Compound  Symmetry  Case  Functional  Remark  Result  measured
SrEuAu2P2  Imm2  on the lattice of SrCaAu2P2  r2SCAN  -  DOS within ~0.4 eV of EF 1.044 states/eV per atom; electron spin polarization in an energy window around EF 91.24 %; largest local magnetic moment (spin contribution) 6.517 Bohr magnetons  -
AgGaGeSe4  I-4  -  GW (G₀W₀@HSE06)  -  computed energy band gap 2.58 eV  AgGaGeSe4 (tetragonal): band gap 2.27 eV
4H-Au  P63/mmc  -  PET-MAD-S 1.6 (machine-learned potential)  -  atomic volume 17.8 Å3/atom  Au (Fm-3m): volume 16.96 Å³/atom (diffraction)
Be2CuAlTe4  I-42m  at 1.5 GPa  HISS  -  computed Eg^dir 2.698 eV  -
Al3ScInN5  R3m  -  r2SCAN  without LO-TO splitting  ω_max(Γ) 830 1/cm  -
ordered Cs0.25Rb0.75Br2  Cm  -  r2SCAN+SOC  -  computed energy band gap 2.10 eV  -
ScZn3  P63/mmc  -  PBEsol  -  atomic volume 15.7 Å3/atom  -
Cu2SrO2  I41/amd  -  r2SCAN+D4  without LO-TO splitting  ω_max(Γ) 614 1/cm  -
Lu3FeSb  P4/mmm  on the lattice of La3FeSb  r2SCAN  -  DOS within ~0.2 eV of EF 1.065 states/eV per atom  -
Ta3Nb3As3Sb2P  C2  -2.25% biaxial strain in the (001) plane  r2SCAN  -  lowest optical-branch frequency at the BZ center (negative for an imaginary mode) 86.00 1/cm  -
LaNiGe2Sn  I4mm  -  PBEsol  -  DOS within ~0.2 eV of EF 0.276 states/eV per atom; G_VRH 37.06 GPa; VRH Young's modulus 98.14 GPa; elastic modulus C11 136.3 GPa; elastic modulus C12 87.64 GPa; elastic modulus C13 60.72 GPa  -
zinc blende SiC  -  -  PBEsol  -  atomic volume 10.4 Å3/atom  volume 10.35 Å³/atom (diffraction)
PbGeSi6  R3m  -  PET-MAD-S 1.6 (machine-learned potential)  -  atomic volume 22.6 Å3/atom  -
SnRh3CaGe  P-6m2  -  PBEsol  -  G_VRH 65.02 GPa; VRH Young's modulus 168.6 GPa; elastic modulus C11 192.2 GPa; elastic modulus C12 74.69 GPa; elastic modulus C13 118.8 GPa; elastic modulus C33 291.4 GPa  -
Zn2Cu4La  I4/mmm  -  r2SCAN  -  electrical resistivity at 300 K 19.4 uOhm cm  -
Al3CuNiPt  P4mm  -  HSE06  -  DOS within ~0.2 eV of EF 0.200 states/eV per atom  -